DFT results

Al1 Ga5 N6 (P3m1, #156) (in the unit cell of In<sub>5</sub>AlN<sub>6</sub>) was studied in r²SCAN, where its computed E<sub>g</sub> (direct) equals 0.809 eV. cubic AlP ([110]–[001] shear strain: +2.25%) was studied in PBE0, where its computed E<sub>g</sub> (direct) equals 4.945 eV. In experiments on unstrained AlP (zincblende, F-43m), the smallest direct gap is 3.62 eV (298 K). Within GGA-PBE, a sheet of GeSSe (remark: doubtful: the gap is so narrow that the bands may be crossed or inverted) is found to have a computed E<sub>g</sub> (direct) of 0.717 eV. Within r2SCAN+D4, Mg2 O3 Zn1 (P-3m1, #164) (-1.6% [0001] uniaxial strain) is found to have a computed E<sub>g</sub> (direct) of 4.147 eV. ordered In<sub>0.5</sub>Ga<sub>0.5</sub>S<sub>0.5</sub>Te<sub>0.5</sub> (Pm, #6) ((001) biaxial strain, ε = +2.4%) was studied in GGA-PBE, where its computed E<sub>g</sub> (direct) equals 0.974 eV. cubic AlSb (in the unit cell of GaSb) was studied in revPBE+D3(BJ), where its computed E<sub>g</sub> (direct) equals 1.428 eV. When unstrained AlSb (sphalerite, F-43m) is measured, the smallest direct gap is 2.38 eV. Ge1 Hf1 O4 (Pmmn, #59) was studied in HSE06, where its computed E<sub>g</sub> (direct) equals 3.215 eV. Within HSE06@PBE, Cd5 Mg1 Se3 Te3 (P3m1, #156) is found to have a computed E<sub>g</sub> (direct) of 1.043 eV. Cu2 Ge1 Pb1 S4 (I-4, #82) ((001)-plane biaxial strain: +2.4%, cell clamped out of plane) was studied in r²SCAN, where its computed E<sub>g</sub> (direct) equals 1.144 eV. Experiment gives unstrained Cu2 Ge1 Pb1 S4 (P31) a smallest direct gap of 1.78 eV (powder, diffuse reflectance). C2 Cu1 In1 O6 (R-3, #148) ((0001) biaxial strain, ε = +0.75%) was studied in GGA-PBE, where its computed E<sub>g</sub> (direct) equals 0.260 eV. Within GGA-PBEsol, ordered Mg<sub>0.75</sub>Hg<sub>0.25</sub>S<sub>0.25</sub>Te<sub>0.75</sub> (Pmm2, #25) (+1% [100] uniaxial strain) is found to have a computed E<sub>g</sub> (direct) of 1.093 eV. ordered W<sub>0.5</sub>Mo<sub>0.5</sub>S<sub>1.5</sub>Se<sub>0.5</sub> (P3m1, #156) ((0001) biaxial strain, ε = -1.5%) was studied in GFN1-xTB (tight binding), where its computed E<sub>g</sub> (direct) equals 1.794 eV. Within PBE0, Cu3 S4 Ta1 (P-43m, #215) (in the unit cell of Cu<sub>3</sub>TaSe<sub>4</sub>) is found to have a computed E<sub>g</sub> (direct) of 4.240 eV. Within GW (G0W0@PBE), HfZrO4 (P-4m2) is found to have a computed E<sub>g</sub> (direct) of 5.940 eV. Within HSE06, In3 N8 Sc4 Y1 (Pm, #6) ((001) biaxial strain, ε = -1%) is found to have a computed E<sub>g</sub> (direct) of 2.251 eV. Ge1 S1 (F-43m, #216) was studied in r²SCAN (remark: doubtful: the gap is so narrow that the bands may be crossed or inverted), where its computed E<sub>g</sub> (direct) equals 0.963 eV. Measurements on Ge1 S1 (Pnma) find a smallest direct gap of 1.7 eV (single crystal, 20 K, photoreflectance). ordered In<sub>0.5</sub>GaAl<sub>0.5</sub>Se<sub>3</sub> (Cm, #8) was studied in HSE06@PBE, where its computed E<sub>g</sub> (direct) equals 1.328 eV. Within HSE06@PBE, wurtzite MgO (P63mc) (-1% biaxial strain in the (10-10) plane) is found to have a computed E<sub>g</sub> (direct) of 5.007 eV. Experiment gives unstrained MgO (Fm-3m) a band gap of 7.77 eV (reflectance). Within PBEsol0, O2 Ti1 (P3<sub>2</sub>21, #154) ((0001) biaxial strain, ε = +0.75%) is found to have a computed E<sub>g</sub> (direct) of 5.853 eV. When unstrained O2 Ti1 (anatase, I41/amd) is measured, the smallest direct gap is 3.5 eV. Within HSEsol, Al1 Ga2 In3 P6 (C2, #5) is found to have a computed E<sub>g</sub> (direct) of 2.004 eV. A sheet of MoSeTe was studied in LDA, where its computed E<sub>g</sub> (direct) equals 0.346 eV. InAl2PAs2 (I-4m2) (at 1 GPa) was studied in PW91, where its computed E<sub>g</sub> (direct) equals 1.119 eV. γ-WO<sub>3</sub> was studied in GGA-PBEsol, where its computed E<sub>g</sub> (direct) equals 1.432 eV. In the lab, WO3 (P21/c) shows a smallest direct gap of 3.5 eV (direct optical gap, photoelectrochemical). Within HSE06@PBE, ordered Mg<sub>0.75</sub>Zn<sub>0.25</sub>Se (Cm, #8) is found to have a computed E<sub>g</sub> (direct) of 2.913 eV.